{"compound": "monoclinic PtPdV₆Si₄ (platinum palladium vanadium silicide)", "space_group": "Pm, #6", "system": "-2% axial strain in the [010] direction", "method": "HSE", "calculated band gap [eV]": 0.00}
{"compound": "tetragonal BaNiPdP₄ (barium nickel palladium phosphide)", "space_group": "I4̄m2, #119", "system": "-0.5% axial strain in the [100] direction", "method": "SevenNet-l3i5 (machine-learned potential)", "volume per atom [A^3/atom]": 18.7}
{"compound": "tetragonal CdCoC₄N₄Se₄", "space_group": "I4̄, #82", "method": "TASK", "magnetization M [Bohr magnetons per atom]": 0.21}
{"compound": "trigonal NaAlTe₂ (sodium aluminum telluride)", "space_group": "P3̄m1, #164", "method": "mTASK", "electron effective mass [mₑ]": 0.35}
{"compound": "trigonal Ge₂Ga₂Te₅", "space_group": "P3̄m1, #164", "system": "(0001) in-plane biaxial strain of -0.5%", "method": "r2SCAN+rVV10", "volume per atom [A^3/atom]": 26.7}
{"compound": "tetragonal Pb₂RuTaO₆ (lead ruthenium tantalum oxide)", "space_group": "P4/mmm, #123", "system": "pressure: 10 GPa", "method": "TM", "density of states within about 0.2 eV of the Fermi energy [states/eV per atom]": 0.243, "spin polarization P close to the Fermi level [%]": -67.32, "maximum site-projected spin moment [μ_B]": 0.747}
{"compound": "monoclinic Nb-V-Au compound Nb₃VAu₂", "space_group": "C2/m, #12", "method": "r²SCAN", "density of states within about 0.4 eV of the Fermi energy [states/eV per atom]": 0.686, "relative energy vs. Amm2 ordering [meV per atom]": 1.006}
{"compound": "zinc-blende CdS", "space_group": "F-43m", "method": "GGA-PBEsol", "m_h* (harmonic average over directions) [mₑ]": 0.272, "measured": "CdS (phase not stated): hole mass = 0.8 m_e (weighted average)"}
{"compound": "tetragonal Mg-Cu-Ga compound Mg₄CuGa", "space_group": "I422, #97", "system": "(110) in-plane biaxial strain of +0.8%", "method": "r2SCAN-L", "density of states within about 0.2 eV of the Fermi energy [states/eV per atom]": 0.359}
{"compound": "orthorhombic Mo-Co-Ni compound Mo₃Co₃Ni₂", "space_group": "Pmm2, #25", "system": "using the Mo₃Co₃Pt₂ cell parameters", "method": "HSE", "calculated band gap [eV]": 0.00}
{"compound": "hexagonal chromium monosulfide", "space_group": "P6₃/mmc, #194", "method": "MS-PBEl", "remark": "not the ground state", "ΔH_f [eV/atom]": -0.54, "measured": "CrS (monoclinic, C2/c): formation enthalpy = -155.6 kJ/mol, or -0.8063 eV/atom (298 K)"}
{"compound": "monoclinic cobalt digermanide", "space_group": "C2/m, #12", "system": "(001) in-plane biaxial strain of +2%", "method": "r²SCAN", "volume per atom [A^3/atom]": 14.6}
{"compound": "InSeBr", "space_group": "P63mc", "method": "rev-vdW-DF2", "remark": "without LO-TO splitting", "highest Γ-point phonon frequency [cm-1]": 209}
{"compound": "monoclinic InAu₂Sb (indium gold antimonide)", "space_group": "P2₁/m, #11", "method": "SG4", "density of states within about 0.2 eV of the Fermi energy [states/eV per atom]": 0.438}
{"compound": "monoclinic C₁₀H₄Br₄N₂", "space_group": "Cc, #9", "system": "pressure: 2 GPa", "method": "r2SCAN-L", "electron effective mass [mₑ]": 2.74}
{"compound": "C38H22", "space_group": "P21/c", "system": "at 0.5 GPa", "method": "r2SCAN+D3(BJ)", "unit-cell edge length a [Å]": 11.43, "b-axis length [Å]": 5.794, "lattice constant c [Å]": 17.94, "mass density [g cm⁻³]": 1.353, "mean distance to the closest neighbouring atom [Å]": 1.156, "shortest bond length from C to its first coordination sphere [Å]": 1.079, "measured": "C38H22 (P21/c): a = 11.787, b = 5.957, c = 18.334 Å (single crystal, 173 K, single-crystal X-ray diffraction, on the paper's own axes)"}
{"compound": "tetragonal Fe-Pt-Pd compound Fe₃Pt₂Pd₅", "space_group": "P4/mmm, #123", "method": "r²SCAN", "remark": "doubtful: it includes the strain energy of another functional's geometry", "ΔH_f [eV/atom]": -0.13}
{"compound": "hexagonal WMo₂Se₂Te₄", "space_group": "P6̄m2, #187", "method": "r2SCAN+rVV10", "unit-cell edge length a [Å]": 3.456, "lattice constant c [Å]": 21.54, "mass density [g cm⁻³]": 7.781, "mean distance to the closest neighbouring atom [Å]": 2.661}
{"compound": "NpSi3", "space_group": "P4/mmm", "system": "+2.4% biaxial strain in the (001) plane", "method": "GGA-PBEsol", "volume per atom [A^3/atom]": 16.1}
{"compound": "tetragonal Zr₂NbGe₂ (zirconium niobium germanide)", "space_group": "P4/mbm, #127", "method": "LDA", "calculated band gap [eV]": 0.00}
{"compound": "cubic Cr-Mn-Co compound CrMn₂Co", "space_group": "Fm3̄m, #225", "method": "WC", "remark": "doubtful", "density of states within about 0.2 eV of the Fermi energy [states/eV per atom]": 0.427, "⟨v_F⟩ [10⁵ m/s]": 2.759, "spin polarization P close to the Fermi level [%]": 52.56, "maximum site-projected spin moment [μ_B]": 2.832}
{"compound": "YTi2BiO6", "space_group": "I4mm", "method": "GGA-PBEsol", "magnetization M [Bohr magnetons per atom]": 0.17}
{"compound": "cubic platinum monoxide", "space_group": "Fm3̄m, #225", "method": "LDA", "remark": "doubtful: it includes the strain energy of another functional's geometry", "total-energy difference E − E_P42/m [meV per atom]": 791.1}
{"compound": "tetragonal LiHg₂AlSe₄ (lithium mercury aluminum selenide)", "space_group": "I4̄, #82", "method": "vdW-DF3-opt2", "ΔH_f [eV/atom]": -0.61}